Computed values

Calculations on L12 AuPd3 [Pm-3m] (-1% biaxial strain in the (110) plane) with PW91 (remark: doubtful) yield an avg. Fermi velocity vF of 2.490 10⁵ m/s.
Experimentally, Ni (Fm-3m) has a saturation moment per atom of 0.616 μB (near 0 K). With DFT-LDA, we obtain for Ni [Fm-3m] (spins ferromagnetic) a total magnetic moment per atom of 0.64 μB/atom.
With DFT (PBEsol), we obtain for TaSrSbO6 [F-43m] a minimum optical phonon frequency ω_min at the Γ point (imaginary modes negative) of -83.18 cm^-1, a direction-averaged optical dielectric constant of 4.457, a static refractive index n(0) averaged over directions of 2.111 and a double refraction (ne − no) of 0.000.
Calculations on Cd5Zn5S2Te8 [Cm] (-1% biaxial strain in the (100) plane) with MACE-MPA-0 (machine-learned potential) yield an average volume per atom of 30.7 Å³/atom.
Calculations on TiNaTlF6 [F-43m] (on the lattice of KNaTiF6) with DFT (PBE) yield a mean nearest-neighbour distance of 2.059 Å and an average of the 12 shortest interatomic distances from the Tl site of 2.978 Å.
In the lab, Sc2O3 (cubic, Ia-3) shows a band gap of 6.0 eV. Calculations on Sc2O3 [R-3] with HSE06 hybrid DFT yield a calculated minimum direct band gap of 5.978 eV.
With PW91, we obtain for Fe3LaSi2 [P6/mmm] (no spin) (remark: doubtful) a density of states within about 0.4 eV of the Fermi energy of 1.437 states/eV per atom.
With PBE+D3(BJ), we obtain for In3AlN4 [R3m] a calculated bandgap of 0.17 eV.
With DFT (PBE), we obtain for In3GaAlSb5 [Cm] (+1% uniaxial strain along [100]) a strain energy Es of 0.701 meV/atom and a uniaxial stress (tension positive) of 0.678 GPa.
Calculations on AsCl3 [R-3] (at 1 GPa) with rev-vdW-DF2 yield a hole conductivity effective mass (directional harmonic mean) of 2.764 m_0.
With DFT (PBEsol), we obtain for Ge5OSe4 [I4/mmm] a formation enthalpy of -0.25 eV/atom.
With DFT (PBE), we obtain for CuY2NaS4 [Cmcm] (+1.5% uniaxial strain along [001], other dimensions held) a calculated minimum direct band gap of 0.995 eV.
Calculations on PdPtFe2 [P4/mmm] with SevenNet-0 (machine-learned potential) yield a ΔE relative to the Pmmm configuration of -0.587 meV/atom.
Calculations on Ga3PAs2 [P3m1] with DFT (PBE) yield a compression modulus of 66 GPa.
Calculations on AuInO [Cmme] with DFT (PBE) yield an average volume per atom of 21.5 Å³/atom.
Calculations on Fe3PdPt3 [R3] with r2SCAN meta-GGA yield a total magnetic moment per atom of 1.53 μB/atom.
Calculations on a sheet of SnSSe with LDA (VWN) yield a calculated minimum direct band gap of 0.903 eV.
Calculations on a sheet of HfSe2 (-0.5% biaxial strain in its plane) with r²SCAN+SOC yield an electron affinity of 5.46 eV.
With r2SCAN meta-GGA, we obtain for Co7Ti4Ge6 [Im-3m] (+2% uniaxial strain along [111]) a calculated bandgap of 0.00 eV.
With WC, we obtain for Zr3CN2 [C2/m] a calculated bandgap of 0.00 eV.
With PET-MAD-S 1.6+D3(BJ) (machine-learned potential), we obtain for a sheet of CdPSe3 a minimum optical phonon frequency ω_min at the Γ point (imaginary modes negative) of 16.70 cm^-1.
With DFT (PBEsol), we obtain for GaAlSe3 [R-3] a compression modulus of 76 GPa.
Calculations on CrNiSTe [P3m1] with DFT (PBE) (remark: doubtful: it includes the strain energy of another functional's geometry) yield a formation enthalpy of 0.01 eV/atom.
With DFT (PBE), we obtain for FeMoPBi [P3m1] (+1.12% shear strain between [0001] and [1-100]) (remark: doubtful: it includes the strain energy of another functional's geometry) a strain energy Es of 0.622 meV/atom.
Calculations on Mn3HgS3Se [Pm] with PET-OMat-S+D3(BJ) (machine-learned potential) yield a compression modulus of 57 GPa.
With DFT (PBEsol), we obtain for TaLi2SbO6 [R3] a hole conductivity effective mass (directional harmonic mean) of 1.991 m_0.
With MACE-MPA-0 (machine-learned potential), we obtain for Pb4As2O [I4/mmm] an average volume per atom of 26.5 Å³/atom.
With SCAN, we obtain for TaNb2C3 [Immm] (on the lattice of TaNb2N3) a calculated bandgap of 0.00 eV.
With DFT (PBE), we obtain for a sheet of InSe (-1.2% uniaxial strain in its plane, at right angles to a shortest lattice vector) (remark: doubtful) a hole conductivity effective mass (directional harmonic mean) of 3.907 m_0.
As measured, unstrained AlAs (F-43m) has a static permittivity of 10.06 (300 K, derived from the measured refractive index). Calculations on AlAs [F-43m] (on the lattice of AlP) with DFT (PBE) yield a static dielectric constant of 10.6.
Calculations on Hf2PbBaO6 [Pmm2] with HSE06@PBE yield a calculated bandgap of 4.97 eV.
Calculations on Ge2Bi2Te5 [Cm] (-2% uniaxial strain along [010]) with HSE06@PBE yield a calculated minimum direct band gap of 0.653 eV.